Task: estimate the PBEsol result for tetragonal magnesium selenide (MgSe) in P4_2/mnm.
Answer: volume 27 Å3/atom

Experimentally, Se (P21/c) has a volume of 30.28 Å³/atom (diffraction).
Task: estimate the r2SCAN+rVV10 result for orthorhombic selenium (Se) in Cmcm.
Answer: volume 29 Å3/atom